Computed values

## MgMn$_2$(PO$_4$)$_2$ [P$\bar{1}$, No. 2]
r2SCAN+U, Reuss's bound at 300 K results
r2SCAN+U Reuss bulk modulus B$_R$ at 300 K: 75.6 GPa

## Ni2IO6 [Pnnm]
r2SCAN+U, Reuss's bound at 300 K results
r2SCAN+U Reuss bulk modulus B$_R$ at 300 K: 101.2 GPa

## Mg3NiO4 [Pm-3m]
r2SCAN+U, Reuss's bound at 300 K results
r2SCAN+U Reuss bulk modulus B$_R$ at 300 K: 168.6 GPa

## Sr$_2$GdMoO$_6$ [P2$_1$/c, No. 14]
r2SCAN+U, Reuss's bound at 300 K results
r2SCAN+U Reuss bulk modulus B$_R$ at 300 K: 137.1 GPa

## gamma-Fe$_2$SiO$_4$
r2SCAN+U, Reuss's bound at 300 K results
r2SCAN+U Reuss bulk modulus B$_R$ at 300 K: 192.5 GPa
observed: bulk modulus 193 GPa (polycrystal, 96.5% dense, ultrasonic)

## NiTiF$_6$ [R$\bar{3}$, No. 148]
r2SCAN+U, Reuss's bound at 300 K results
r2SCAN+U Reuss bulk modulus B$_R$ at 300 K: 14.4 GPa

## zircon-type HoCrO$_4$
r2SCAN+U, Reuss's bound at 300 K results
r2SCAN+U Reuss bulk modulus B$_R$ at 300 K: 139.1 GPa

## V$_2$O$_3$ [C2/c, No. 15]
r2SCAN+U, Reuss's bound at 300 K results
r2SCAN+U Reuss bulk modulus B$_R$ at 300 K: 208.2 GPa
observed: V2O3 (R-3c): bulk modulus 173.5 GPa

## rutile MnO$_2$
r2SCAN+U, Reuss's bound at 300 K results
r2SCAN+U Reuss bulk modulus B$_R$ at 300 K: 238.8 GPa
observed: bulk modulus 260 GPa (pyrolusite, isothermal)

## Mg$_2$NiTa$_2$O$_8$ [C2/c, No. 15]
r2SCAN+U, Reuss's bound at 300 K results
r2SCAN+U Reuss bulk modulus B$_R$ at 300 K: 150.4 GPa

## YMoO$_3$ [Pnma, No. 62]
r2SCAN+U, Reuss's bound at 300 K results
r2SCAN+U Reuss bulk modulus B$_R$ at 300 K: 174.9 GPa

## CaTi2O4 [Cmcm]
r2SCAN+U, Reuss's bound at 300 K results
r2SCAN+U Reuss bulk modulus B$_R$ at 300 K: 168.5 GPa